DFT results

| Crystal | Space group | Case | Theory | Remark | Result | measured |
|---|---|---|---|---|---|---|
| V2O5 (001) | Pnma | V-terminated, with 2 O (out of VO2), O, V (out of VO2) and 2 O beneath, from the bulk band edges | r2SCAN+rVV10 | - | ionization potential (IP) 8.40 eV | - |
| Pr2Ru2O7 pyrochlore | - | Pr and Ru on each other's sites, charge: 0 | r2SCAN | - | antisite pair formation energy (nearby sites) 3.05 eV | - |
| Cd2(SO4)(OH)2 | C2/c | C on O's site, site 8f at 0.11 0.42 0.41 | r2SCAN with HSE06 band edges | - | number of singly occupied orbitals in the +2 charge state 0.00; number of singly occupied orbitals in the +1 charge state 1; number of singly occupied orbitals in the 0 charge state 0.00; number of singly occupied orbitals in the -1 charge state 1; number of singly occupied orbitals in the -2 charge state 0.00 | - |
| BaF3 (001) | Pmmn | terminated by 2 F, with Ba beneath, from the bulk band edges | r2SCAN | - | ionization potential (IP) 8.71 eV | - |
| Ag2HgSnTe2S2 | C2 | V_Hg, in the growth that favours it most | r2SCAN+rVV10 with HSE06 band edges | - | E_form (EF at midgap) 0.96 eV | - |
| Ga3O3(PO4) | R3m | - | r2SCAN | - | ΔHf -2.21 eV atom⁻¹ | - |
| LaInTeO6 | P312 | (11-22) surface, ending in O over O, from the bulk band edges | r2SCAN | - | electron affinity (EA) 3.80 eV | - |
| Ag7ZnF12 (11-20) | R-3 | F-terminated, with Ag beneath | r2SCAN | - | workfunction 6.60 eV | - |
| pyrite PtP2 | - | Si_P | r2SCAN with HSE06 band edges | - | (−/0) defect level above the top of the valence band 0.01 eV; (−/0) defect level below the bottom of the conduction band 1.67 eV | - |
| bixbyite Sc2O3 | Ia-3 | C diffusing interstitially, 2- charge state | r2SCAN | - | 3D migration barrier 1.96 eV | - |
| Ga1.5Al0.5O3 | R-3c | random alloy | HSE06 | - | theoretical SOC-corrected band gap 5.23 eV; theoretical minimum direct energy gap 5.47 eV; theoretical bandgap bowing coefficient b 1.55 eV | Ga1.5Al0.5O3 (alloy, monoclinic beta, C2/m): band gap 5.15 eV (film, XPS energy loss onset) |
| BaZnAsF | P4/nmm | Ba on Zn's site, in the growth that favours it most | r2SCAN with HSE06 band edges | - | E_form (EF at midgap) 3.35 eV | - |
| 2H-MoS2 | P63/mmc | (N_S + Ti_Mo) complex | HSE06 | - | binding energy Eb (positive = bound) for Fermi energy at the valence band edge 0.14 eV; binding energy Eb (positive = bound) for Fermi energy at mid-gap -0.23 eV; binding energy Eb (positive = bound) for Fermi energy at the conduction band edge -1.10 eV; binding energy Eb (positive = bound) for neutral defects 0.14 eV | - |
| chalcopyrite AgGaSe2 | I-42d | Ag on Ga's site, in the growth that favours it most | r2SCAN+rVV10 with HSE06 band edges | further charges may be stable | E_form (EF at midgap) 0.91 eV | - |
| ThPtSn (110) | F-43m | ThPtSn-terminated, with ThPtSn beneath | r2SCAN | - | workfunction 3.61 eV | - |
| MgO | - | (F_O + V_O) complex | HSE06 | - | total magnetic moment in charge state +3 0 Bohr magnetons; total magnetic moment in charge state +2 1 Bohr magnetons; total magnetic moment in charge state +1 0 Bohr magnetons | - |
| 1T-HfS2 | - | Zr_Hf, in the growth that favours it most | r2SCAN+rVV10 with HSE06 band edges | - | defect formation energy at the valence band maximum (q = 0) 0.04 eV | - |
| stannite CuZn2InS4 | I-42m | (101) surface, ending in half a plane of Cu over S, from the bulk band edges | r2SCAN | - | electron affinity (EA) 4.38 eV | - |
| chalcopyrite BeSnP2 | - | V_Be | r2SCAN with HSE06 band edges | further charges may be stable | number of singly occupied orbitals in the +2 charge state 0.00; number of singly occupied orbitals in the +1 charge state 1; number of singly occupied orbitals in the 0 charge state 0.00; number of singly occupied orbitals in the -2 charge state 0.00 | - |
| Ca(SCN)2 | C2/c | N_i | r2SCAN with HSE06 band edges | - | number of singly occupied orbitals in the +1 charge state 0.00; number of singly occupied orbitals in the 0 charge state 1; number of singly occupied orbitals in the -1 charge state 0.00; number of singly occupied orbitals in the -2 charge state 1; number of singly occupied orbitals in the -3 charge state 0.00 | - |
| monoclinic HfO2 | P21/c | (N_i + N_i) complex | PBE0 | N_i–N_i(+6) may not be converged | (4+/6+) defect level above the top of the valence band 0.69 eV | - |
| SiO2 (100) | P21/c | O-terminated, with Si beneath, from the bulk band edges | HSE06 | - | electron affinity (EA) 3.18 eV | SiO2 (amorphous): electron affinity 0.9 eV (300 K, approximate) |
| Pd3Te2 | Cmcm | (001) surface, ending in half a plane of Te over Pd | r2SCAN | - | isotropic part of the surface stress tensor (positive for tension) 0.8 N/m | - |
| BaCu2GeS4 | P3121 | V_S, site 6c at 0.05 0.53 0.05, in the growth that favours it most | r2SCAN with HSE06 band edges | further charges may be stable | E_form (EF at midgap) 1.23 eV | - |